First-principles data

* tetragonal CuZr2 [#139]: r²SCAN volume 19 Å^3/atom; vs observed: volume = 19.33 Å³/atom (diffraction)